Calculated properties

According to HSE06 hybrid DFT, Sb substituting for Si in AlCo2Si2 (P-3m1) (1 in 18) has an electronic DOS in a window of about ±0.4 eV centered on the Fermi energy of 0.221 states/eV per atom.
At the DFT (PBEsol) level, a neutral Ni antisite on the Hf site (15-fold site) in Hf5IrNi2 (Fmmm) (32-atom cell) shows an electronic DOS in a window of about ±0.4 eV centered on the Fermi energy of 0.966 states/eV per atom.
At the vdW-DF-C09 level, Cu substituting for Ni (site 2 of 2) in Ni3Pt5 (P4/mmm) (16.7% Cu) shows an electronic DOS in a window of about ±0.4 eV centered on the Fermi energy of 1.402 states/eV per atom, a spin polarization around the Fermi energy of -27.24 %, a total spin moment per cell of 6.317 μB and a maximum spin magnetic moment on a single atom of 0.769 μB.
At the r2SCAN meta-GGA level, GaMg5Sn (P4/mmm) (remark: doubtful) shows an electronic DOS in a window of about ±0.4 eV centered on the Fermi energy of 0.245 states/eV per atom.
According to DFT (PBEsol), Rh3Sn5Y2 (P2_1) has an electronic DOS in a window of about ±0.4 eV centered on the Fermi energy of 0.427 states/eV per atom.
At the DFT (PBEsol) level, AlAu3Y2Zn4 (P-4m2) shows an electronic DOS in a window of about ±0.4 eV centered on the Fermi energy of 0.461 states/eV per atom.
At the r²SCAN+rVV10 level, neutral interstitial Ge in CoGe2IrLa (I-4m2) (25-atom cell) shows an electronic DOS in a window of about ±0.4 eV centered on the Fermi energy of 0.498 states/eV per atom.
According to r2SCAN meta-GGA, Be substituting for Co in L12 Co3Ta (8.33% Be) has an electronic DOS in a window of about ±0.4 eV centered on the Fermi energy of 0.776 states/eV per atom.
At the r2SCAN meta-GGA level, Ag substituting for Sn in full-Heusler Co2MnSn (1 in 8) shows an electronic DOS in a window of about ±0.4 eV centered on the Fermi energy of 0.625 states/eV per atom, a spin polarization around the Fermi energy of -15.06 %, a total spin moment per cell of 43.3 μB and a maximum spin magnetic moment on a single atom of 3.462 μB.
At the DFT (PBEsol) level, Sc substituting for Ti (next to 12 Nb and 2 Ti) in Ti3Nb13 (Amm2) (1 in 6) shows an electronic DOS in a window of about ±0.4 eV centered on the Fermi energy of 1.459 states/eV per atom.
At the r²SCAN+SOC level, Nb substituting for Ta (site 3 of 5) in Ta5W2CN6 (P3m1) (20% Nb) shows an electronic DOS in a window of about ±0.4 eV centered on the Fermi energy of 0.285 states/eV per atom.
According to r2SCAN meta-GGA, Fe substituting for Pd (site 2 of 3) in CuGe3Pd4Sr2 (C222) (1 in 12) has an electronic DOS in a window of about ±0.4 eV centered on the Fermi energy of 0.484 states/eV per atom, a spin polarization around the Fermi energy of -0.91 %, a total spin moment per cell of 2.288 μB and a maximum spin magnetic moment on a single atom of 2.706 μB.
According to HSE06 hybrid DFT, O2SYb2 (P-3m1) has an electronic DOS in a window of about ±0.4 eV centered on the Fermi energy of 0.959 states/eV per atom.
At the DFT (PBEsol) level, BaCuPt (P-6m2) shows an electronic DOS in a window of about ±0.4 eV centered on the Fermi energy of 0.439 states/eV per atom.
According to DFT-LDA, Co3Fe5Ta8V8 (P422) has an electronic DOS in a window of about ±0.4 eV centered on the Fermi energy of 1.246 states/eV per atom.
According to r2SCAN meta-GGA, Zr substituting for Ti (site 2 of 4) in C3N4Ti7 (R-3m) (4.76% Zr) has an electronic DOS in a window of about ±0.4 eV centered on the Fermi energy of 0.321 states/eV per atom.
At the DFT-LDA level, Hf substituting for Ti in α-Cr2Ti (1 in 8) shows an electronic DOS in a window of about ±0.4 eV centered on the Fermi energy of 0.676 states/eV per atom.
At the HSE06 hybrid DFT level, CdCu2Yb5 (I4/mcm) shows an electronic DOS in a window of about ±0.4 eV centered on the Fermi energy of 0.486 states/eV per atom.
At the r2SCAN meta-GGA level, CePd2Ge2 (I4/mmm) shows an electronic DOS in a window of about ±0.4 eV centered on the Fermi energy of 1.140 states/eV per atom, a spin polarization around the Fermi energy of 50.56 % and a maximum spin magnetic moment on a single atom of 0.890 μB. Experimentally, it has an ordered moment of 0.85 μB (ThCr2Si2-type tetragonal, powder, for Ce, 1.8 K, neutron diffraction).
At the r²SCAN+rVV10 level, Mn substituting for vanadium in V2W (Fd-3m) (1 in 16) shows an electronic DOS in a window of about ±0.4 eV centered on the Fermi energy of 0.736 states/eV per atom.
At the DFT (PBEsol) level, a neutral Fe-on-Zn antisite in La2FeZnO6 (R-3) (40-atom cell) shows an electronic DOS in a window of about ±0.4 eV centered on the Fermi energy of 0.388 states/eV per atom, a spin polarization around the Fermi energy of -91.91 %, a total spin moment per cell of 11.97 μB and a maximum spin magnetic moment on a single atom of 3.298 μB.
According to SOGGA11, C5Nb2Ti3 (R-3m) has an electronic DOS in a window of about ±0.4 eV centered on the Fermi energy of 0.296 states/eV per atom.
According to r²SCAN+D3(BJ), I substituting for S (site 2 of 6) in NbW3S6Te2 (P3m1) (1 in 18) has an electronic DOS in a window of about ±0.4 eV centered on the Fermi energy of 0.222 states/eV per atom.
At the r2SCAN meta-GGA level, Au substituting for Ni (site 1 of 2) in Ni2P3Zr2 (P-1) (1 in 8) shows an electronic DOS in a window of about ±0.4 eV centered on the Fermi energy of 0.404 states/eV per atom.
At the r2SCAN meta-GGA level, Ta substituting for Ti (site 3 of 3) in C5HfNbTi3 (R3m) (1 in 12) shows an electronic DOS in a window of about ±0.4 eV centered on the Fermi energy of 0.223 states/eV per atom.
At the DFT-LDA level, Sn substituting for Zn (site 3 of 4) in Mg3RhZn8 (R3m) (3.12% Sn) shows an electronic DOS in a window of about ±0.4 eV centered on the Fermi energy of 0.247 states/eV per atom.
According to r2SCAN meta-GGA, a neutral Cu antisite on the Pt site (next to 4 Hf and 8 Pt) in CuHfPt6 (P4/mmm) (32-atom cell) has an electronic DOS in a window of about ±0.4 eV centered on the Fermi energy of 0.720 states/eV per atom.
At the rVV10 level, a neutral vanadium antisite on the Nb site (site 1 of 2) in Nb2S8VW (Pmm2) (24-atom cell) shows an electronic DOS in a window of about ±0.4 eV centered on the Fermi energy of 0.521 states/eV per atom, a spin polarization around the Fermi energy of -9.24 %, a total spin moment per cell of 3.428 μB and a maximum spin magnetic moment on a single atom of 1.078 μB.
At the rev-vdW-DF2 level, Ga substituting for Si in IrNiSi (F-43m) (1 in 8) shows an electronic DOS in a window of about ±0.4 eV centered on the Fermi energy of 0.471 states/eV per atom.
According to rev-vdW-DF2, CaPdNi3B (P6/mmm) has an electronic DOS in a window of about ±0.4 eV centered on the Fermi energy of 0.566 states/eV per atom.
According to SCAN+rVV10, Mg3ZnIn (C2/m) has an electronic DOS in a window of about ±0.4 eV centered on the Fermi energy of 0.365 states/eV per atom.
According to DFT (PBEsol), Ti substituting for Hf in HfMn (Fd-3m) (1 in 12) (remark: doubtful) has an electronic DOS in a window of about ±0.4 eV centered on the Fermi energy of 1.213 states/eV per atom, a spin polarization around the Fermi energy of 0.47 % and a total spin moment per cell of 0.164 μB.